In experiments on Cu5Y (P6/mmm), the volume is 14.76 Å³/atom (diffraction). We ran DFT (LDA) on CaCu5-type Cu5Y and found that its atomic volume is 13.8 Å^3/atom. We ran GLLB-SC on orthorhombic CLi (Immm) and found that its calculated band gap is 5.86 eV. We ran DFT-PBE on orthorhombic MoSi8Ti2V (C222) and found that its DOS within ~0.4 eV of EF is 0.382 states/eV per atom. When monoclinic AlAsGaP (Cm) (+3% uniaxial strain along [100], other dimensions held) is calculated with DFT-r2SCAN, the mh* (harmonic average over directions) is 0.252 mₑ, the E_strain is 9.149 meV atom⁻¹ and the uniaxial stress (tension positive) is 4.429 GPa. We ran DFT-PBEsol on orthorhombic BaHfO6SnSr (Pmmm) and found that its lowest q = 0 optical phonon frequency ν_opt (minus sign if imaginary) is -81.48 cm-1. We ran MS2 on tetragonal CrHf4N5 (I4/m) (-3% biaxial strain in the (001) plane, other dimensions held) and found that its calculated band gap is 0.00 eV. We ran DFT-PBEsol on tetragonal As2LaRu2 (I4/mmm) and found that its DOS within ~0.2 eV of EF is 0.536 states/eV per atom. When tetragonal barium iron niobate (Ba2FeNbO6) (P4/mmm) is calculated with r²SCAN+rVV10 (remark: not the ground state), the magnetic moment is 0.47 Bohr magnetons per atom. We ran DFT-PBEsol on rhombohedral AlO6Y3 (R3) (-0.8% biaxial strain in the (0001) plane) and found that its E_strain is 1.832 meV atom⁻¹ and its average of the two in-plane principal stresses (tension taken as positive) is -2.769 GPa. When cubic PZO is calculated with DFT-HSE06, the calculated band gap is 3.48 eV. When Nd4FeIn (F-43m) is calculated with DFT-PBE, the lattice parameter a is 13.89 Å. We ran WC on orthorhombic ordered W0.5Mo0.5 (Cmme) (+2% biaxial strain in the (010) plane, other dimensions held) and found that its calculated band gap is 0.00 eV. We ran mBJ on orthorhombic ordered W0.75Mo0.25Se2 (Pmm2) and found that its mh* (harmonic average over directions) is 0.937 mₑ. When orthorhombic FeNiPdPt (Cmmm) (+1.5% biaxial strain in the (001) plane) is calculated with DFT-PBE, the lattice parameter a is 7.612 Å, the unit-cell parameter b is 10.98 Å, the c-axis lattice parameter is 2.670 Å, the mass per unit volume is 12.38 g/cm^3, the average nearest-neighbor distance is 2.614 Å and the shortest Ni–neighbor distance in the first coordination shell is 2.572 Å. When cubic CsFeLaO6Ta (F-43m) is calculated with DFT-PBEsol, the atomic volume is 13.0 Å^3/atom. When TaTi2VSi4 (Pmm2) (at 4 GPa) is calculated with DFT-PBEsol, the atomic volume is 13.9 Å^3/atom.